Computed values

With MS-PBEl, we obtain for Fe2Rh5Pt (I4/mmm) (remark: doubtful: it includes the strain energy of another functional's geometry) a formation energy of -0.14 eV per atom.
With MACE-MPA-0 (machine-learned potential), we obtain for hexagonal CoZn2Ge (P63/mmc, hexagonal) (remark: without LO-TO splitting) an ω_max(Γ) of 262 1/cm.
With hybrid DFT (HSE06), we obtain for Sc3Zr3VBi2 (P-62m) a calculated band gap of 0.00 eV.
With DFT (LDA), we obtain for θ-Al2Cu (I4/mcm, tetragonal) (-0.75% uniaxial deformation along [100]) a mean atomic volume of 14.0 Å3/atom. As measured, unstrained Al2Cu (I4/mcm) has a volume of 14.96 Å³/atom (diffraction).
Calculations on monoclinic RbZn2I5 (C2, monoclinic) with WC yield a mean atomic volume of 38.8 Å3/atom.
With EV93, we obtain for GdNiSb2 (P4/nmm) an average DOS within approximately ±0.2 eV of the Fermi level of 0.635 states/eV per atom, a DOS spin polarization near E_F of -11.61 % and a maximum spin magnetic moment on a single atom of 6.765 μ_B.
With HSE06+BSE, we obtain for LiNbO3-type ZnGeO3 a reflectivity R(λ = 589 nm) of 12.04 % and a refractive index at 589 nm of 2.062.
Calculations on orthorhombic C13H16Ru (P212121, orthorhombic) (at a pressure of 8 GPa) with HSE06+D3 yield an electron effective mass m* of 3.71 m₀.
With evGW0@r2SCAN, we obtain for triclinic SrPS4 (P-1, triclinic) a calculated band gap of 3.85 eV.
Calculations on Cu2RhAl3 (P4/mmm) with v2-sregTM yield an average DOS within approximately ±0.2 eV of the Fermi level of 0.358 states/eV per atom.
Calculations on rhombohedral HfV3O6 (R-3, rhombohedral) (ε_biax = -2.4% in the (0001) plane, all other strains zero) with DFT (PBEsol) yield a calculated smallest valence-to-conduction band gap at the same k-point of 1.184 eV.
Calculations on cubic Bi2Ge2O7 (Fd-3m, cubic) (-1.2% uniaxial deformation along [001]) with hybrid DFT (HSE06) yield a mean atomic volume of 11.8 Å3/atom.
With TASK, we obtain for CTe2 (Cmce) (at 6 GPa) an average DOS within approximately ±0.2 eV of the Fermi level of 0.159 states/eV per atom.
Calculations on triclinic PbHgZn2Te2Se2 (P1, triclinic) with hybrid DFT (HSE06) yield a mean atomic volume of 30.5 Å3/atom.
Calculations on cubic SiN2 (Pa-3, cubic) (-2.4% uniaxial deformation along [001]) with DFT (r2SCAN) yield an electron effective mass m* of 0.66 m₀.
With DFT (r2SCAN), we obtain for orthorhombic Sr3LaRuZnO8 (Amm2, orthorhombic) (ε_biax = +1.6% in the (100) plane, all other strains zero) a mean NN distance of 2.136 angstrom, a min. O–1NN distance of 1.930 angstrom and a largest O–ligand distance in the first coordination shell of 2.416 angstrom.